Computed values

Q: What does HSE give for MgZnSeTe in R3m?
A: The theoretical energy band gap is 1.5 eV.

Task: estimate the r2SCAN-L result for SrW2Se6 in C2/m.
Answer: theoretical energy band gap 0.6 eV

Task: estimate the HSE result for CrRhPtPd in P4mm (+3% biaxial strain in the (100) plane, other dimensions held).
Answer: theoretical energy band gap 0.0 eV

Q: What does PBEsol+SOC give for CrFe2Ru in I4/mmm (remark: doubtful)?
A: The theoretical energy band gap is 0.0 eV.

Task: estimate the mBJ result for Ge in P43212.
Answer: theoretical energy band gap 0.8 eV

Q: What does r2SCAN50 give for chalcopyrite-type zinc silicon phosphide (-0.8% biaxial strain in the (001) plane)?
A: The theoretical energy band gap is 4.2 eV.
When unstrained ZnSiP2 (chalcopyrite, I-42d) is measured, the band gap is 2.07 eV (298 K, pseudodirect, possibly indirect).

Q: What does HSE06+D3(BJ) give for InGa3Tl4Se8 in P3m1 (+1% biaxial strain in the (0001) plane)?
A: The theoretical energy band gap is 0.3 eV.

Task: estimate the CAM-B3LYP result for C20H13Br2P in P-1.
Answer: theoretical energy band gap 6.6 eV

Task: estimate the HSE06+D3(BJ) result for RbVOI4 in C2/m.
Answer: theoretical energy band gap 0.0 eV

Task: estimate the DD-RSH-CAM result for orthorhombic AgCNS in Pnnm.
Answer: theoretical energy band gap 4.8 eV
Measurements on AgCNS (C2/c) find a band gap of 3.4 eV (powder, nanostructure, diffuse reflectance).

Task: estimate the r2SCAN+D3(BJ) result for Hf3Te2 in I4/mmm (+2.25% uniaxial strain along [100], other dimensions held).
Answer: theoretical energy band gap 0.0 eV

Task: estimate the evGW0@PBEsol result for rhombohedral perovskite BiAlO3 (+1% biaxial strain in the (10-10) plane) (remark: doubtful: the step to a band edge, which was taken from another method's bands, may not hold here).
Answer: theoretical energy band gap 4.0 eV